First-principles data

TiReSe3Te (space group No. 156) (6 GPa) was studied in vdW-DF, where its cell volume per atom equals 22.4 Å³/atom.
Within PBE+D3(BJ), Ti2Se3Te (space group P3m1) (+0.5% biaxial strain in the (0001) plane) is found to have a cell volume per atom of 22.4 Å³/atom.
WC-type MoP was studied in r²SCAN, where its cell volume per atom equals 14.5 Å³/atom. Measurements on MoP (P-6m2) find a volume of 14.35 Å³/atom (diffraction).
Te-I (+0.75% (11-20) biaxial strain) was studied in LDA, where its cell volume per atom equals 32.4 Å³/atom. Experimentally, unstrained Te (P3121) has a volume of 33.94 Å³/atom (diffraction).
Al4SbPAs2 (space group Pm) (-3% biaxial strain in the (001) plane) was studied in GGA-PBE, where its cell volume per atom equals 23.3 Å³/atom.
ScBi2AlO6 (space group No. 44) was studied in GGA-PBE, where its cell volume per atom equals 13.1 Å³/atom.
Within GGA-PBEsol, ordered ZnSe0.5Te0.5 (space group No. 3) is found to have a cell volume per atom of 22.6 Å³/atom.
fcc Ir was studied in r²SCAN, where its cell volume per atom equals 14.3 Å³/atom. When it is measured, the volume is 14.15 Å³/atom (diffraction).
C15 ScAl2 was studied in PET-OMAD-S (machine-learned potential), where its cell volume per atom equals 17.8 Å³/atom.
Sr2TiSnO6 (space group P4/mmm) was studied in GGA-PBEsol, where its cell volume per atom equals 12.6 Å³/atom.
SnGe (space group P63/mmc) was studied in GGA-PBEsol, where its cell volume per atom equals 23.4 Å³/atom.
Ti2WMoC4 (space group No. 12) was studied in PET-MAD-S 1.6 (machine-learned potential), where its cell volume per atom equals 10.2 Å³/atom.